Simulation summary

r2SCAN+rVV10, averaged at 300 K run on BS (P42/m) finished: avg. mh* = 0.57 m₀ [experiment: BS (R-3m): hole mass 0.93 m_e (in the basal plane, 295 K, micro-ARPES)]
r2SCAN+D4, averaged at 300 K run on AlGeTe3 (P-31m) finished: avg. mh* = 0.54 m₀
r2SCAN+rVV10, averaged at 300 K run on Sr2PbSe3 (No. 139) finished: avg. mh* = 0.25 m₀
r2SCAN, averaged at 300 K run on LiNbO3-type ZnSnO3 finished: avg. mh* = 3.38 m₀
r2SCAN, averaged at 300 K run on MgZnSn2O6 (No. 146) finished: avg. mh* = 3.22 m₀
r2SCAN, without spin-orbit coupling, averaged at 300 K run on Ba2ZrSnO6 (No. 123) finished: avg. mh* = 1.99 m₀
r2SCAN+rVV10, averaged at 300 K run on GaHfS4Cl (No. 59) finished: avg. mh* = 0.73 m₀
a calculation of effective masses (r2SCAN on HSE06's structure, without spin-orbit coupling) run on double perovskite Ba2LuNbO6 finished: avg. mh* = 1.91 m₀, electron effective mass for density of states calculations = 5.15 m₀, lightest principal electron mass = 0.76 m₀, effective electron mass mn* in the direction of largest mass = 0.76 m₀, CB to CB+1 separation ΔE at the CBM k-point = 0.00 eV, hole density-of-states effective mass = 6.35 m₀
r2SCAN, averaged at 300 K run on PbSnI4 (No. 12) finished: avg. mh* = 1.02 m₀
r2SCAN+rVV10, averaged at 300 K run on MgTe (No. 194) finished: avg. mh* = 0.36 m₀
a calculation of effective masses (r2SCAN on HSE06's structure, without spin-orbit coupling) run on Cd2SnO4 (No. 55) finished: avg. mh* = 2.98 m₀, electron effective mass for density of states calculations = 0.18 m₀, lightest principal electron mass = 0.18 m₀, effective electron mass mn* in the direction of largest mass = 0.20 m₀, CB to CB+1 separation ΔE at the CBM k-point = 3.23 eV, hole density-of-states effective mass = 8.14 m₀ [experiment: Cd2SnO4 (phase not stated): electron mass 0.11 m_e (film, 4.7e+19 carriers per cm³, degenerate n-type, varies with carrier density)]
r2SCAN, averaged at 300 K run on MoTe3SeI (No. 2) finished: avg. mh* = 1.21 m₀
r2SCAN, averaged at 300 K run on Zn2P2Se6 (No. 148) finished: avg. mh* = 0.75 m₀
r2SCAN, averaged at 300 K run on GaAl4Sb5O20 (No. 65) finished: avg. mh* = 1.62 m₀
r2SCAN+rVV10, averaged at 300 K run on HfSnS3 (No. 36) finished: avg. mh* = 0.83 m₀
r2SCAN+rVV10, averaged at 300 K run on ZrCuSiAs-type LaZnAsO finished: avg. mh* = 0.43 m₀
r2SCAN, averaged at 300 K run on CdZnGe2O6 (No. 15) finished: avg. mh* = 4.25 m₀
r2SCAN+rVV10, averaged at 300 K run on AgZn2InTe4 (No. 121) finished: avg. mh* = 0.48 m₀
a calculation of effective masses (r2SCAN on HSE06+D3's structure, without spin-orbit coupling) run on SnS2 (No. 7) finished: avg. mh* = 1.50 m₀, electron effective mass for density of states calculations = 0.81 m₀, lightest principal electron mass = 0.41 m₀, effective electron mass mn* in the direction of largest mass = 0.85 m₀, CB to CB+1 separation ΔE at the CBM k-point = 0.31 eV, hole density-of-states effective mass = 2.90 m₀
PBE, averaged at 300 K run on Tl2BaTe2O8 (No. 166) finished: avg. mh* = 4.65 m₀
r2SCAN+D4, averaged at 300 K run on Bi2AlSe4Br (No. 12) finished: avg. mh* = 0.78 m₀
r2SCAN+rVV10, averaged at 300 K run on SrCa2H6 (No. 164) finished: avg. mh* = 0.33 m₀
r2SCAN+rVV10, averaged at 300 K run on SrIn2P2 (No. 194) finished: avg. mh* = 0.19 m₀
r2SCAN, averaged at 300 K run on SrPb2S3 (No. 164) finished: avg. mh* = 0.35 m₀
r2SCAN, averaged at 300 K run on Pb2GaNbO6 (No. 146) finished: avg. mh* = 0.66 m₀
r2SCAN, averaged at 300 K run on KYTe2 (No. 166) finished: avg. mh* = 0.553 m₀
r2SCAN, averaged at 300 K run on InSnSeCl (No. 63) finished: avg. mh* = 0.19 m₀
a calculation of effective masses (r2SCAN on HSE06's structure, without spin-orbit coupling) run on CaCuAs (P63/mmc) finished: avg. mh* = 0.19 m₀, electron effective mass for density of states calculations = 2.80 m₀, lightest principal electron mass = 0.61 m₀, effective electron mass mn* in the direction of largest mass = 0.90 m₀, CB to CB+1 separation ΔE at the CBM k-point = 0.16 eV, hole density-of-states effective mass = 0.37 m₀
a calculation of effective masses (r2SCAN on HSE06's structure, without spin-orbit coupling) run on La3MgO4N (P4/mmm) finished: avg. mh* = 0.85 m₀, electron effective mass for density of states calculations = 0.47 m₀, lightest principal electron mass = 0.34 m₀, effective electron mass mn* in the direction of largest mass = 0.99 m₀, CB to CB+1 separation ΔE at the CBM k-point = 1.48 eV, hole density-of-states effective mass = 2.31 m₀
r2SCAN+D4, averaged at 300 K run on Ge2Te3Br4 (No. 164) finished: avg. mh* = 0.66 m₀
PBE, averaged at 300 K run on FeP4 (No. 15) finished: avg. mh* = 0.60 m₀
a calculation of effective masses (r2SCAN on HSE06+D3's structure, without spin-orbit coupling) run on AgSbI4 (No. 12) finished: avg. mh* = 1.07 m₀, electron effective mass for density of states calculations = 1.34 m₀, lightest principal electron mass = 0.23 m₀, effective electron mass mn* in the direction of largest mass = 2.18 m₀, CB to CB+1 separation ΔE at the CBM k-point = 0.53 eV, hole density-of-states effective mass = 2.80 m₀